DFT results

When MnHfO2Br2 (Pmm2) (+3.6% uniaxial strain along [010]) is calculated with rev-vdW-DF2, the largest local magnetic moment (spin contribution) is 4.354 μB, the strain energy per atom is 10.79 meV/atom and the uniaxial tensile stress (negative in compression) is 4.777 GPa.
Experimentally, unstrained Fe3PO7 (rhombohedral, non-centrosymmetric, R3m) has an ordered moment of 4.3 μB (powder, for Fe). When grattarolaite (Fe3PO7) (R3m) (-2.25% biaxial strain in the (0001) plane) is calculated with r2SCAN (remark: not the ground state), the largest local magnetic moment (spin contribution) is 4.166 μB, the strain energy per atom is 6.798 meV/atom and the ⟨σ_∥⟩ (tension positive) is -3.811 GPa.
We ran r2SCAN on K3Mn2F9 (P1) and found that its largest local magnetic moment (spin contribution) is 3.710 μB.
When BrClTi (No. 216) is calculated with LDA, the largest local magnetic moment (spin contribution) is 1.848 μB.
We ran PBE on Ca3CrN3 (No. 176) (at 5 GPa) and found that its largest local magnetic moment (spin contribution) is 0.290 μB.
We ran r2SCAN on BaMnS3 (No. 194) (spins alternating (0001) planes) and found that its largest local magnetic moment (spin contribution) is 3.125 μB.
When In2MnSnTe4 (I-42m) is calculated with LDA, the largest local magnetic moment (spin contribution) is 3.948 μB.
When BCoPd (No. 43) is calculated with PBE, the largest local magnetic moment (spin contribution) is 0.000 μB.
We ran PBE on MoNbO5 (No. 38) (-0.75% biaxial strain in the (001) plane) (remark: doubtful) and found that its largest local magnetic moment (spin contribution) is 0.246 μB.
When Fe4Li3NbO8 (No. 12) is calculated with r2SCAN, the largest local magnetic moment (spin contribution) is 3.650 μB.
When BTiV (No. 62) is calculated with PBE, the largest local magnetic moment (spin contribution) is 0.000 μB.
We ran PBE+U on Sr4Mg3NiF16 (Cm) and found that its largest local magnetic moment (spin contribution) is 1.850 μB.